With PBEsol, we obtain for Sn2Si3Ge5 [#160] a volume of 24.1 Å^3/atom.
With HSE06+D3, we obtain for 2H-GaS a volume of 22.0 Å^3/atom. Experiment gives GaS (P63/mmc) a volume of 21.57 Å³/atom (diffraction).
Calculations on delafossite CuAlO2 [#166] with rigid-ion Morse (force field) yield a volume of 9.8 Å^3/atom. Measurements on it find a volume of 10.04 Å³/atom (diffraction).
Calculations on NbPd2Al [P4/mmm] with r2SCAN yield a volume of 15.1 Å^3/atom.
With PET-OMAD-S (machine-learned potential), we obtain for Ge3C [#156] a volume of 18.3 Å^3/atom.
With PBEsol, we obtain for Cd4S2SeTe [#82] a volume of 27.7 Å^3/atom.
With r2SCAN, we obtain for CaMg2Zn3 [#123] a volume of 19.4 Å^3/atom.
Calculations on Si2MoWO10 [#2] with SevenNet-0 (machine-learned potential) yield a volume of 13.3 Å^3/atom.